Simulation summary

C11H18N6 (P-1); r²SCAN+rVV10 shifted to the HSE06 gap; real part of the refractive index at 589 nm with the electric field 37° off the a axis: 1.66; refractive index n for 589 nm light polarised at 53° to the c axis: 1.67; refractive index at 589 nm in a direction 33° from the b axis: 1.78
CuPt-ordered In0.5Ga0.5P (R3m); r²SCAN shifted to the HSE06 gap; n(E ⊥ c) at 589 nm: 3.34; n_c(589 nm): 3.39
ordered K2ZnGe0.5Si0.5 (Amm2); r²SCAN shifted to the HSE06 gap; refractive index at 589 nm for light polarized along a: 4.98; index of refraction along b at a wavelength of 589 nm: 3.14; n_c(589 nm): 4.63
RbAuTe2 (P4/mbm); r²SCAN+rVV10 shifted to the HSE06 gap; n(E ⊥ c) at 589 nm: 3.36; n_c(589 nm): 6.77
Li2Fe(CO3)(PO4) (P-1); r²SCAN+U shifted to the HSE06 gap; refractive index at 589 nm nearly normal to the ac plane: 1.67; 589 nm index of refraction with vibration direction approximately normal to (100): 1.71; refractive index n for 589 nm light polarised at 9° to the c axis: 1.81
fresnoite (Ba2TiSi2O8); r²SCAN shifted to the HSE06 gap; n(E ⊥ c) at 589 nm: 1.75; n_c(589 nm): 1.81; vs observed: refractive index 1.775 (at 589 nm, in the basal plane), refractive index 1.765 (at 589 nm, along c)
AgCu4F7 (Imm2); r²SCAN shifted to the HSE06 gap; refractive index at 589 nm for light polarized along a: 2.27; index of refraction along b at a wavelength of 589 nm: 1.38; n_c(589 nm): 1.85
ZrS4Cl6 (P-1); r²SCAN+rVV10 shifted to the HSE06 gap; refractive index n for 589 nm light polarised at 25° to the c axis: 2.15; real part of the refractive index at 589 nm with the electric field 57° off the a axis: 2.89; refractive index at 589 nm in a direction 36° from the b axis: 2.99
HoPSe2S2 (P-1); r²SCAN+rVV10 shifted to the HSE06 gap; refractive index n for 589 nm light polarised at 29° to the c axis: 2.47; refractive index at 589 nm in a direction 31° from the b axis: 2.60; real part of the refractive index at 589 nm with the electric field 12° off the a axis: 2.68
wurtzite AlSb; r²SCAN+rVV10 shifted to the HSE06 gap; n(E ⊥ c) at 589 nm: 3.60; n_c(589 nm): 3.70; vs observed: AlSb (cubic, F-43m): refractive index 3.2 (at 5000 nm); AlSb (zincblende, F-43m): refractive index 3.4 (300 K)
K2Sc2NpO6 (C2/m); r²SCAN shifted to the HSE06 gap; index of refraction at 589 nm for light polarized perpendicular to the ab-plane: 1.73; refractive index at 589 nm for light polarized along a: 1.89; index of refraction along b at a wavelength of 589 nm: 1.89
Ca5Ta4O15 (P-3c1); r²SCAN shifted to the HSE06 gap; n(E ⊥ c) at 589 nm: 2.10; n_c(589 nm): 2.00
La4CuO7 (C2/m); r²SCAN shifted to the HSE06 gap; refractive index n for 589 nm light polarised at 61° to the c axis: 2.00; real part of the refractive index at 589 nm with the electric field 18° off the a axis: 2.08; index of refraction along b at a wavelength of 589 nm: 2.56
Gd3Al4AmO12 (Pm); r²SCAN shifted to the HSE06 gap; index of refraction along b at a wavelength of 589 nm: 1.93; refractive index n for 589 nm light polarised at 3° to the c axis: 1.95; 589 nm index of refraction with vibration direction approximately normal to (100): 1.97
CuC5NH5Cl3 (P-1); r²SCAN+rVV10 shifted to the HSE06 gap; real part of the refractive index at 589 nm with the electric field 28° off the a axis: 1.69; refractive index at 589 nm in a direction 54° from the b axis: 2.10; refractive index n for 589 nm light polarised at 19° to the c axis: 2.24
KTl4I5 (Immm); r²SCAN+rVV10 shifted to the HSE06 gap; refractive index at 589 nm for light polarized along a: 2.40; index of refraction along b at a wavelength of 589 nm: 2.44; n_c(589 nm): 2.40